Calculated properties

HSE06@PBE run on Rb3NbO8 in I-42m finished: calculated energy gap = 5.19 eV
HSE06@PBE run on rhombohedral Na2TaNbO6 in R-3 finished: calculated energy gap = 4.11 eV
HSE03 run on rhombohedral Sn4S7Se in R3m finished: calculated energy gap = 1.55 eV
HSE06@PBE run on SrCa2F6 in P-3m1, -3.6% biaxial strain in the (0001) plane, other dimensions held finished: calculated energy gap = 9.66 eV
HSE06+D3(BJ) run on orthorhombic Sb3AlAs4 in Pmm2 finished: calculated energy gap = 0.00 eV
DFT (PBE) run on tetragonal Sr2TiZrO6 in P4/mmm, at 6 gigapascals finished: calculated energy gap = 2.48 eV
HSE06@PBE run on trigonal InGaN2 in P3m1, (0001) in-plane biaxial strain of +2% finished: calculated energy gap = 1.28 eV [experiment: In0.5Ga0.5N (alloy, wurtzite, P63mc): band gap = 1.75 eV (film, 295 K, optical absorption)]
PBE+D3(BJ) run on cubic SnTe2 in Fd-3m, (001) in-plane biaxial strain of +3% finished: calculated energy gap = 0.00 eV
HSE06@PBE run on trigonal Mo2Se3Te in P3m1, [11-20] axis strained uniaxially by +0.5% finished: calculated energy gap = 1.00 eV [experiment: Mo2Se3Te (alloy, P63/mmc): optical gap = 1.42 eV (1 layer, photoluminescence peak)]
DFT (PBEsol) run on FeGe2 in Fmmm, at 10 GPa finished: calculated energy gap = 0.00 eV [experiment: FeGe2 (I4/mcm) at ambient pressure: band gap = 0 eV (metallic, no gap)]
DFT (PBE) run on monoclinic Cd2VAsO7 in C2/m (remark: doubtful: the k-points may have missed a band edge, or a crossing of bands) finished: calculated energy gap = 2.72 eV
MS2 run on WAl in Cmmm finished: calculated energy gap = 0.00 eV